DFT results

tetragonal CdZnSe₂ (I4̄2d, no. 122), point defect Cd_Zn×, 32-site supercell
functional: r2SCAN meta-GGA
computed largest energy gap near the Fermi level: 1.351 eV
computed energy gap between occupied and unoccupied states: 1.351 eV
expt.: undoped CdZnSe2 (alloy, F-43m): band gap = 2.1 eV (experimental value quoted from Adachi's 2009 compilation)

tetragonal TlInF₃(100) surface (I4/mmm, no. 139), thickness t = 8.6 Å
functional: vdW-DF2
ionization potential (IP): 5.82 eV

RuIr3Co3 (P63/m)
functional: PBEsol+DMFT
highest long-lived on-site d-electron moment in the paramagnetic (PM) phase: 0.458 μB
largest instantaneous d-electron local moment: 1.569 μB

monoclinic Fe₂P₂O₇(010) surface (C2/m, no. 12), thickness t = 12.0 Å
functional: DFT (PBEsol)
magnetic moment per atom: 0.73 μB/atom

monoclinic PbMn₂I₆ (C2/m, no. 12), point defect V_I× (next to 1 Mn and 2 Pb), 36-site supercell
functional: RS-DDH
remark: doubtful
computed largest energy gap near the Fermi level: 1.337 eV

triclinic Sr₂CaIn₂As₄ (P1̄, no. 2), point defect V_Ca×, 36-site supercell
functional: BEEF-vdW
remark: doubtful: the cell's symmetry or starting geometry may have kept it from a lower structure
computed largest energy gap near the Fermi level: 0.247 eV
computed energy gap between occupied and unoccupied states: 0.000 eV

tetragonal TaNb₂Al (P4/mmm, no. 123)
functional: optPBE-vdW
density of states within about 0.2 eV of the Fermi energy: 0.661 states/eV per atom

orthorhombic Ca₂Pb₄Te₂Se₃S (Pmmm, no. 47)
functional: LAK
harmonic average of the effective mass of holes over crystal directions: 0.182 mₑ
median optical transition energy: 3.552 eV
mixing energy relative to Ca₂Pb₄Te₃Se₃ and Ca₂Pb₄Se₃S₃ in the Pmmm structure: 6.532 meV/atom

tetragonal PtPd₈ (I4/mmm, no. 139)
functional: r2SCAN meta-GGA
cell parameter a: 8.289 Å
lattice constant c: 3.917 Å

Ir3RhIn4 (I4/mmm), (100) surface, 11.4 Å film
functional: HSE06 hybrid DFT
density of states within about 0.2 eV of the Fermi energy: 0.280 states/eV per atom

orthorhombic BaBi₅(100) surface (Immm, no. 71), thickness t = 5.1 Å
functional: r²SCAN+SOC
remark: doubtful
density of states within about 0.2 eV of the Fermi energy: 0.405 states/eV per atom

rhombohedral Lu₂Te₃(112̄0) surface (R3̄, no. 148), thickness t = 14.6 Å
functional: HSE06 hybrid DFT
average nearest-neighbor distance: 2.953 Å
slab thickness between the outermost nuclei: 14.29 Å
shortest interatomic distance: 2.843 Å

RuAg6Ir2 (Immm)
functional: TM
remark: doubtful: it includes the strain energy of another functional's geometry
enthalpy of formation: 0.49 eV per atom

tetragonal SrLaSi₄(100) surface (I4̄m2, no. 119), thickness t = 8.7 Å
functional: HSE06 hybrid DFT
density of states within about 0.2 eV of the Fermi energy: 0.368 states/eV per atom

trigonal Nb₄W₃Mo₂(101̄0) surface (P3̄m1, no. 164), thickness t = 11.7 Å
functional: HSE06 hybrid DFT
vacuum work function: 3.94 eV

CrGaSe3 (Cc)
functional: DFT-LDA
computed largest energy gap near the Fermi level: 0.405 eV
computed energy gap between occupied and unoccupied states: 0.405 eV

orthorhombic RuCoCu₄Au₃ (Imm2, no. 44)
functional: DFT (PBEsol)
enthalpy of formation: 0.18 eV per atom

pseudobrookite-type Sc₂TiO₅(001) surface, thickness t = 10.0 Å
functional: r²SCAN+D3(BJ)
surface energy per unit area: 1.23 J/m²

NaCl-type InTe, point defect Lu_In, sublattice concentration 1/16
functional: optB88-vdW
density of states within about 0.4 eV of the Fermi energy: 0.475 states/eV per atom

orthorhombic Hf₂RePt (Cmmm, no. 65)
functional: HSE06 hybrid DFT
computed Eg: 0.00 eV

cubic Ti₄FeRu₃Al₈ (P4̄3m, no. 215)
functional: r2SCAN meta-GGA
cell volume per atom: 14.1 Å^3/atom

monoclinic Sr₂Zr₃O₈(110) surface (C2/m, no. 12), thickness t = 16.9 Å
functional: DFT (PBEsol)
surface energy per unit area: 1.01 J/m²

PtCu3 (Pm-3m)
functional: TM
density of states within about 0.4 eV of the Fermi energy: 0.448 states/eV per atom

MgCd3SeTe3 (P3m1)
functional: SevenNet-0 (machine-learned potential)
Voigt–Reuss–Hill shear modulus: 10.21 GPa
VRH Young's modulus: 28.01 GPa
elastic modulus C11: 49.82 GPa
elastic modulus C12: 30.84 GPa
elastic modulus C13: 27.91 GPa
elastic modulus C33: 56.05 GPa

half-Heusler NbIrGe (F4̄3m, no. 216), point defect V_Ge×, 48 atoms per supercell, pure elements as reference
functional: DFT (PBEsol)
formation energy: 5.08 eV

monoclinic Rb₂LaBiSe₄ (P2/m, no. 10), point defect Bi_La×, 32-site supercell
functional: HSE06 hybrid DFT
computed largest energy gap near the Fermi level: 2.261 eV
computed energy gap between occupied and unoccupied states: 2.261 eV

Ca2LaSbO6 (P21/c), (001) surface, 8.2 Å film
functional: DFT (PBEsol)
remark: doubtful: the cells may differ in a second way, such as a distortion that only some of them made, so their differences needn't come from the stated change
electron affinity χ: 1.62 eV

trigonal SrInAlGe₂(112̄0) surface (P3m1, no. 156), thickness t = 4.4 Å
functional: PET-MAD-S 1.6 (machine-learned potential)
surface energy per unit area: 0.74 J/m²

hexagonal SrPdSb(112̄0) surface (P6̄m2, no. 187), thickness t = 6.8 Å
functional: PBEsol+DMFT
highest long-lived on-site d-electron moment in the paramagnetic (PM) phase: 0.044 μB
largest instantaneous d-electron local moment: 0.607 μB
quasiparticle mass renormalization: 1.005

trigonal KLiPdCl₆(112̄0) surface (P312, no. 149), thickness t = 9.4 Å
functional: PET-OMat-S (machine-learned potential)
surface energy per unit area: 0.32 J/m²

UAs (Fm-3m), (001) surface, 11.4 Å film
functional: DFT (PBEsol)
vacuum work function: 3.79 eV

cubic Ti₂PdZn (F4̄3m, no. 216), point defect In_Zn, sublattice concentration 1/8
functional: DFT (PBEsol)
substitution energy E_sub: 0.03 eV